Compound  Symmetry  Theory  Shear modulus of a randomly oriented polycrystal [GPa]  Effective isotropic Young modulus Y [GPa]  Effective isotropic Poisson ratio  Elastic constant C$_{11}$ [GPa]  Elastic constant C$_{12}$ [GPa]  Elastic constant C$_{13}$ [GPa]  measured
YNi2B2C  I4/mmm  r2SCAN+D3  83.8  220  0.316  308  151  148  C11 279.4 GPa (77 K, ultrasonic phase method), C12 145 GPa (300 K, time of flight), C13 125 GPa (300 K, ultrasound)
layered perovskite distrontium ruthenate  -  vdW-DF-cx  67.8  177  0.303  257  143  75.0  shear modulus 66.79 GPa (single crystal, 295 K), C11 232 GPa (single crystal, 300 K, resonant ultrasound spectroscopy), C12 106 GPa (single crystal, 300 K, resonant ultrasound spectroscopy), C13 85 GPa (tetragonal layered perovskite, single crystal, 4 K, resonant ultrasound spectroscopy)
rutile SnO2  P42/mnm  r2SCAN0  109  283  0.297  286  196  170  shear modulus 101.8 GPa (rutile), Young's modulus 263 GPa (298 K), Poisson's ratio 0.29 (298 K), C11 261.7 GPa (single crystal), C12 177.2 GPa (single crystal), C13 155.5 GPa (cassiterite (rutile structure), 298 K)
alpha-molybdenum disilicide  No. 139  RPBE  176  408  0.159  383  107  84.9  shear modulus 166.5 GPa (tetragonal, about 96% dense, 6.041 g/cc), Young's modulus 407 GPa (ceramic, sintered), Poisson's ratio 0.17 (298 K, approximate value), C11 417 GPa, C12 104.2 GPa, C13 83.8 GPa
B1 potassium chloride  -  DFT (PBEsol)  10.0  25.5  0.271  43.3  6.1  6.1  shear modulus 9.47 GPa (300 K), Young's modulus 24 GPa (single crystal, 298 K, forged), Poisson's ratio 0.29 (rocksalt), C11 39.8 GPa (rock-salt, single crystal, 293 K), C12 6.6 GPa (rocksalt)
alunite (KAl$_{3}$(SO$_{4}$)$_{2}$(OH)$_{6}$)  -  PBE0  47.0  110  0.172  180  44.3  19.2  -
cubic boron phosphide  -  rev-vdW-DF2  162  365  0.128  340  75.5  75.5  shear modulus 136 GPa, Young's modulus 324 GPa, Poisson's ratio 0.19, C11 315 GPa (cubic, single crystal, 298 K), C12 100 GPa (zincblende, 298 K, Brillouin scattering)
magnesium aluminate spinel  -  vdW-DF3-opt2  100  255  0.274  266  150  150  shear modulus 110 GPa (spinel, 298 K), Young's modulus 273 GPa (ceramic), Poisson's ratio 0.26 (spinel, ceramic, Raytran spinel), C11 282.9 GPa (spinel, 293 K), C12 153 GPa (cubic, single crystal)
ε-iron monosilicide  -  HSE06 hybrid DFT  122  288  0.180  295  77.4  77.4  shear modulus 116.5 GPa (ultrasonic interferometry with synchrotron X-rays), Young's modulus 310 GPa, C11 316.7 GPa (single crystal, 300 K), C12 105.8 GPa (single crystal, 6.5 K, ultrasonic pulse-echo)
NaClO$_{3}$ (sodium chlorate)  No. 198  revTPSS  12.7  31.8  0.249  42.0  10.7  10.7  shear modulus 13.8 GPa (cubic, 298 K, Hill average of single-crystal constants, ultrasonic pulse), Poisson's ratio 0.277 (cubic, 298 K, Hill average of single-crystal constants, resonance), C11 49.2 GPa (cubic, single crystal, 298 K), C12 14.2 GPa (cubic, single crystal, 298 K)
hcp Tb  P63/mmc  vdW-DF3-opt2  24.3  61.2  0.260  74.2  23.4  25.6  shear modulus 22.9 GPa (hcp), Young's modulus 57.5 GPa (293 K), Poisson's ratio 0.261 (derived from other measured elastic data), C11 69.2 GPa (hexagonal, single crystal, 298 K), C12 24.65 GPa (295 K, measured values compiled by Hearmon), C13 22.99 GPa (single crystal, 295 K, ultrasonic pulse superposition)
Li$_{2}$B$_{4}$O$_{7}$ (LTB)  No. 110  r2SCAN meta-GGA  45.7  100  0.0971  132  -1.7  24.8  C11 135.3 GPa, C12 1.5 GPa (tetragonal), C13 33.5 GPa (tetragonal (4mm), single crystal)
fluorite-type strontium fluoride  -  rev-vdW-DF2  34.1  88.1  0.292  122  44.8  44.8  shear modulus 34.6 GPa (fluorite, single crystal), Young's modulus 90 GPa (cubic, polycrystal, 293 K, isotropic average from single-crystal data), Poisson's ratio 0.29 (cubic, 293 K, polycrystal average from single-crystal data), C11 123.5 GPa (fluorite, single crystal, 300 K, ultrasonic), C12 43.05 GPa (fluorite, single crystal, 300 K, ultrasonic)
half-Heusler zirconium nickel tin  No. 216  vdW-DF2  59.6  150  0.256  188  59.6  59.6  shear modulus 75.1 GPa (half-Heusler, isotropic polycrystal, printed as c44, RUS), Young's modulus 214 GPa (half-Heusler, polycrystal, RUS), Poisson's ratio 0.262 (half-Heusler, polycrystal, PECS sintered)
β-gallium(III) oxide  -  DFT-LDA  77.6  204  0.315  240  125  143  shear modulus 79.9 GPa (single crystal, resonant ultrasound spectroscopy), Young's modulus 261 GPa (β, single crystal, thin suspended crystal, nanomechanical resonator), Poisson's ratio 0.295 (β, Voigt average from measured single-crystal stiffnesses)
hcp yttrium  No. 194  MS2  30.1  73.1  0.213  84.9  28.7  18.2  shear modulus 25.4 GPa (hcp), Young's modulus 66.3 GPa (α), Poisson's ratio 0.244 (single crystal, Hill average of measured single-crystal constants), C11 77.9 GPa (hcp, single crystal, 300 K), C12 28.5 GPa (hexagonal, single crystal, 298 K, adiabatic), C13 21 GPa (hcp, single crystal, 350 K)